With DFT-r2SCAN, we obtain for InRhTiO5 in R3m (remark: the magnetic order is undecided) a maximum local magnetic moment of 0.12 Bohr magnetons, a magnetization of 0.03 T and an abs(P(E_F)) of 62 %.
Calculations on the lead osmium oxide PbOs2O6 in P-31m with DFT-HSE06 yield a formation enthalpy of -1.00 eV/atom.
Calculations on the calcium zinc hafnium nitride CaZnHf2N4 in P2/m with DFT-r2SCAN yield a net magnetization of 0.00 Bohr magnetons per atom.
With DFT-r2SCAN, we obtain for the tungsten oxide W3O5 in P-1 a formation enthalpy of -1.85 eV/atom.
With DFT-r2SCAN, we obtain for Sm2MoMn3Ge4 in C222 a shear modulus of elasticity of 56 GPa and a modulus of elasticity in tension of 140 GPa.
Calculations on the strontium magnesium oxide SrMg4O5 in Cmcm with DFT-r2SCAN yield a crystallographic density D_x of 4.14 g cm⁻³, a decomposition energy (negative if stable) of 73 meV/atom and a cohesive energy of 5.18 eV/atom.
With r2SCAN+U, we obtain for AgCuFeCrO4 in R3m a formation enthalpy of -1.46 eV/atom.
Calculations on calcium metagermanate perovskite in Pnma with DFT-r2SCAN yield an average volume per atom of 10.4 Å³ per atom. Measurements on CaGeO3 (Pnma) find a volume of 10.32 Å³/atom (diffraction).